Computed values

crystal & space group & case & method & remark & result & experimental value \\
\hline
AlBO3 & #182 & temperature: 300, grain: 20 & Boltzmann equation in PET-MAD, on a structure that the potential relaxed and DFT didn't & - & fractional contribution of the wave-like channel to κph at T = 300 K from the BTE using a machine-learning potential (MLP) 1.45 %; τ_4ph⁻¹/τ_tot⁻¹ for heat-carrying phonons at T = 300 K (machine-learned potential, Boltzmann equation) 3.6 %; phonon mean free path at which the normalized cumulative κL reaches 0.5 (BTE with an MLFF, T = 300 K) 27.7 nm; aa component of the lattice thermal conductivity tensor at 300 K (phonon Boltzmann equation, ML interatomic potential) 26.06 W m⁻¹ K⁻¹; lattice thermal conductivity along the b axis at 300 K from the Boltzmann transport equation with a machine-learning potential 26.06 W m⁻¹ K⁻¹; lattice contribution to the c-axis thermal conductivity at 300 K from Boltzmann transport theory with a machine learning potential (MLP) 27.31 W m⁻¹ K⁻¹ & - \\
Y2CS & #166 & - & r²SCAN & - & total magnetic moment per atom 0.00 μB/atom & - \\
DyFe3Te4 & #12 & - & r²SCAN & 4f moments left out & total magnetic moment per atom 0.00 μB/atom & - \\
CaO & #65 & - & HSE06 & - & calculated band-gap energy 4.13 eV & CaO (Fm-3m): band gap 6.9 eV (direct, optical) \\
BaNiF6 & #166 & wavelength: 193 & HSE06 with independent particles & - & α at 193 nm based on the HSE06 electronic structure 19.41 per μm; electronic contribution to the relative permittivity from HSE06 bands at the independent-particle level 2.94; Abbe value based on the HSE06 electronic structure 20.2 & - \\
Ag2SiS3 & #36 & (100)-oriented surface & r2SCAN+rVV10 & - & surface formation energy 0.29 J/m2 & - \\
Hf3Ni3Bi3Sb & #161 & - & r2SCAN+rVV10 & - & calculated band-gap energy 0.67 eV & - \\
Ni5Si3 & #15 & - & r²SCAN & - & total magnetic moment per atom 0.00 μB/atom & - \\
Y4Bi3Te3 & P4mm & - & r2SCAN+rVV10 & - & E_form -1.27 eV per atom & - \\
Cs2HfGe3O9 & #19 & - & r2SCANh & - & ε∞ 2.70; frequency of the softest optical mode at the Brillouin-zone center 9 cm-1; max. Gamma-point phonon frequency (incl. LO/TO splitting) 949 cm-1 & - \\
KGa5SnAsP5 & #156 & (11-20)-oriented surface & r²SCAN & - & E_vac − EF 4.56 eV & - \\
Ag6TlSe & #63 & - & r2SCAN+rVV10 & - & incompressibility 62 GPa & - \\
YTiRuO6 & P2/c & - & HSE06 & - & calculated smallest valence-to-conduction band separation at the same k-point 2.71 eV; calculated energy gap including spin-orbit interaction 2.65 eV; ρ_calc 5.10 g/cm³; decomposition energy (negative if stable) 1 meV atom⁻¹ & - \\
Li3BaSrNbN4 & #9 & - & HSE06 & - & E_form -0.88 eV per atom & - \\
V2MoN3 & P-62m & (11-21) surface & r²SCAN & - & surface formation energy 2.74 J/m2 & - \\
CrMoO6 & P21/c & - & r²SCAN & - & E_form -1.81 eV per atom & - \\
Sr4La4Al6WSiO24 & Cmmm & - & HSE06 & - & calculated band-gap energy 3.48 eV & - \\
KWO3 & Pm-3m & spin-orbit: if heavy & the bands' velocities (r2SCAN, with PBEsol's spin-orbit correction) & - & bare plasma frequency from the r2SCAN functional, after any correction for spin-orbit effects 5.14 eV & - \\
Nb6RhAl & Pm-3 & (221) surface & r²SCAN & - & surface formation energy 2.46 J/m2 & - \\
ZrSn2O6 & #29 & - & r²SCAN & - & total magnetic moment per atom 0.00 μB/atom & - \\
CsRbHfWB2O9 & #4 & - & r²SCAN & - & E_form -2.72 eV per atom & - \\
Al2Ti6N9H2 & P-3m1 & spin-orbit: if heavy & r2SCAN with the coupling to phonons & - & r2SCAN electronic specific heat coefficient γ, including any spin-orbit correction 16.37 mJ/(mol K²) & - \\
Mg2Al2Ta2O9 & #165 & - & r²SCAN & - & E_form -2.94 eV per atom & - \\
orthorhombic PdS2 & - & - & rev-vdW-DF2 & - & average volume per atom 19.1 Å³ per atom & volume 18.99 Å³/atom (diffraction) \\
PNS & #19 & - & r2SCAN+D4 & - & E_form -0.24 eV per atom & - \\
CaIrGa4 & Pmma & - & anisotropic Eliashberg theory in r2SCAN & - & Tc (anisotropic Eliashberg, r2SCAN) 0.2 K & - \\
MgCo2O4 & #91 & temperature: 300 & r²SCAN & - & r2SCAN BTE 4ph share of heat-carrying phonon scattering at T = 300 K 3.5 %; phonon mean free path at 50% cumulative lattice thermal conductivity at 300 K (BTE, r2SCAN) 140.5 nm & - \\
ZnMn2N3 & #71 & - & r²SCAN & - & maximum local magnetic moment 3.00 μB; μ0M 0.00 T; absolute spin polarisation at the Fermi level 0.00 %; energy advantage of parallel spin alignment over the best alternative arrangement -45.9 meV per magnetic atom & - \\
Na2LuS2 & #164 & - & r2SCAN+rVV10 & - & E_form -1.66 eV per atom & - \\
Cl2O & #44 & - & rev-vdW-DF2 & - & total magnetic moment per atom 0.00 μB/atom & - \\
CsAgSe & #63 & - & r2SCAN+rVV10 & - & total magnetic moment per atom 0.00 μB/atom & - \\
Mg2Ni2Al2O9 & #165 & temperature: 300 & Boltzmann equation in r2SCAN & - & average lattice thermal conductivity at 300 K from the Boltzmann transport equation with r2SCAN 17.06 W m⁻¹ K⁻¹; smallest principal value of the lattice thermal conductivity tensor at 300 K calculated with the r²SCAN functional 15.9 W m⁻¹ K⁻¹; ratio of largest to smallest principal lattice thermal conductivity at 300 K from the phonon Boltzmann equation at the r²SCAN level 1.22; average relative linewidth ⟨Γ/ω⟩ at 300 K from the r2SCAN phonon Boltzmann equation 0.77 %; fraction of the phonon thermal conductivity carried by interband tunneling at 300 K (r2SCAN BTE) 3.95 % & - \\